Computed values

compound; symmetry; case; method; result; expt.
MnP-type FeAs; Pnma; -; PBEsol+DMFT at 600 K with a fixed double counting; "magnetic-ion contribution to the states at the poorer edge of the DMFT gap (0 if there is no gap or a wide band sets it) 0.00 %; mean persistent Fe moment (DMFT) 0.71 Bohr magnetons"; -
intermetallic ScWTc2(110) slab; Fm-3m, no. 225; -; r²SCAN; surface energy per unit area 2.60 J/m2; -
UMg3Ni8; R3m; -; r²SCAN; bulk modulus K 140 GPa; -
InSiS3; P-31m, no. 162; -; G₀W₀@r2SCAN; "G0W0-corrected r2SCAN minimum direct band gap 3.52 eV; r2SCAN-based G0W0 direct–fundamental gap difference 0.51 eV"; -
L10 MnGa; P4/mmm; (100) surface; r²SCAN; work function φ 3.99 eV; -
Se; R-3, no. 148; -; HSE; calculated Eg (direct) 2.25 eV; Se (P3221): smallest direct gap = 1.95 eV (at an unstated temperature)
intermetallic CeZnSn; P6_3/mmc, no. 194; -; r²SCAN; bulk modulus K 62 GPa; -
Mg2SnGeN4(102) slab; I-42m, no. 121; -; r²SCAN; surface energy per unit area 1.81 J/m2; -